Simulation summary

1. ordered Hg₀.₅Zn₀.₅S [R3m, No. 160], neutral zinc-on-mercury antisite defect, 28-atom cell: evGW0@r²SCAN computed widest gap in the density of states around E_F 1.266 eV, computed HOMO-LUMO gap 1.266 eV
2. Mg₃BN₃ [P4/mmm, No. 123], neutral boron vacancy, 56-atom cell: BEEF-vdW computed widest gap in the density of states around E_F 0.734 eV, computed HOMO-LUMO gap 0.000 eV
3. Sr₃PbTe₄ (strontium lead telluride) [Pmmm, No. 47], neutral lead vacancy, 32-atom cell: HSE12s computed widest gap in the density of states around E_F 1.456 eV, net magnetic moment of the simulation cell (spin only) 2 μ_B, largest atomic spin magnetic moment 0.365 μ_B
4. In₂GaAl₃N₆ (indium gallium aluminum nitride) [Pm, No. 6], neutral indium vacancy (site 2 of 2), 24-atom cell: B3PW91 (remark: doubtful) computed widest gap in the density of states around E_F 1.175 eV
5. K₃V₅O₁₄ (potassium vanadium oxide) [P31m, No. 157], titanium-for-vanadium substitution (4-fold site), 1 in 10: HSE06 computed widest gap in the density of states around E_F 2.174 eV, net magnetic moment of the simulation cell (spin only) 1 μ_B, largest atomic spin magnetic moment 0.303 μ_B
6. ZnGePAs [Cc, No. 9], tellurium-for-phosphorus substitution, 1 in 8: PBEsol computed widest gap in the density of states around E_F 0.553 eV, computed HOMO-LUMO gap 0.000 eV
7. fergusonite NbYO₄, ruthenium-for-yttrium substitution, 1 in 4: DD-PBE0 computed widest gap in the density of states around E_F 3.088 eV, computed HOMO-LUMO gap 3.088 eV, net magnetic moment of the simulation cell (spin only) 5 μ_B, largest atomic spin magnetic moment 3.966 μ_B [lab value: undoped NbYO4 (C2/c): band gap 4.4 eV (transmittance)]
8. ordered In₀.₆Al₀.₄As₀.₂Sb₀.₈ [I4̄m2, No. 119], sulfur-for-arsenic substitution, 1 in 5: HSE06 computed widest gap in the density of states around E_F 0.504 eV, computed HOMO-LUMO gap 0.000 eV
9. ZrS₂ (zirconium sulfide) [C2/m, No. 12], neutral sulfur-on-zirconium antisite defect (site 2 of 2), 36-atom cell: LDA computed widest gap in the density of states around E_F 0.960 eV, computed HOMO-LUMO gap 0.960 eV [lab value: undoped ZrS2 (1T, P-3m1): band gap 1.68 eV]
10. ZrP₂S₆ [P4₂/m, No. 84], lead-for-phosphorus substitution, 1 in 8: TASK computed widest gap in the density of states around E_F 0.996 eV, computed HOMO-LUMO gap 0.782 eV
11. MgAl₂Se₄ (magnesium aluminum selenide) [P4̄2m, No. 111], sulfur-for-selenium substitution, 1 in 16: HSE12 computed widest gap in the density of states around E_F 3.383 eV, computed HOMO-LUMO gap 3.383 eV
12. Cd6S5Se [C2], neutral Cd vacancy (site 2 of 3), 36-atom cell: HSE06 computed widest gap in the density of states around E_F 1.996 eV, computed HOMO-LUMO gap 0.000 eV
13. ScAgTl2F6 [I4/m], Hg substituting for Tl, 1 in 6: B3LYP computed widest gap in the density of states around E_F 2.078 eV, computed HOMO-LUMO gap 1.524 eV, net magnetic moment of the simulation cell (spin only) 1 μ_B, largest atomic spin magnetic moment 0.495 μ_B
14. Cs3KS2 [P-4m2], Ba substituting for Cs (site 2 of 3), 1 in 12: TPSSh computed widest gap in the density of states around E_F 2.043 eV, net magnetic moment of the simulation cell (spin only) 1 μ_B, largest atomic spin magnetic moment 0.006 μ_B
15. In3Se2S [C2/m]: HSE06+D3(BJ) computed widest gap in the density of states around E_F 1.825 eV, computed HOMO-LUMO gap 1.825 eV
16. ordered Cs₀.₅Rb₀.₅CdP [P3̄m1, No. 164], antimony-for-phosphorus substitution, 1 in 8: DD-RSH-CAM computed widest gap in the density of states around E_F 0.843 eV, computed HOMO-LUMO gap 0.843 eV